* Cs3AuPb4 (space group #59): r²SCAN+rVV10 mean atomic volume 44 Å^3/atom
* BaCuCrS3 (space group #63): r²SCAN, Reuss's bound at 300 K BR (300 K, r2SCAN) 63.8 GPa
* SbTe (space group #164): vdW-DF-cx exfoliation energy 26.2 meV/Å², single-layer E_vac − E_VBM (E_vac − EF for a metal) 4.50 eV, areal magnetization of an isolated monolayer 0 μB per nm², calculated ΔEg (free-standing 1L − bulk) 0.00 eV, ΔE_vac across an isolated layer 0.00 eV
* PrRuSi2 (space group P21/m): PBE mean atomic volume 19 Å^3/atom [experimental value: volume 18.32 Å³/atom (diffraction)]
* KCdP (space group #194): HSEsol calculated Eg (direct) 1.03 eV, density ρ 3.73 g/cm³, decomposition energy (negative if stable) 17 meV/atom
* Cs2Ga2GeAs4 (space group #72): r²SCAN net spin moment 0.0 Bohr magnetons per atom
* ThPdSn (space group #186): r²SCAN density ρ 10.33 g/cm³, decomposition energy (negative if stable) 51 meV/atom, cohesive energy (E_coh) 5.34 eV atom⁻¹, electronic density of states at the Fermi level N(EF) 0.11 per eV per atom
* SiBS4 (space group #1): r²SCAN+rVV10 density ρ 1.95 g/cm³, decomposition energy (negative if stable) 54 meV/atom, cohesive energy (E_coh) 4.45 eV atom⁻¹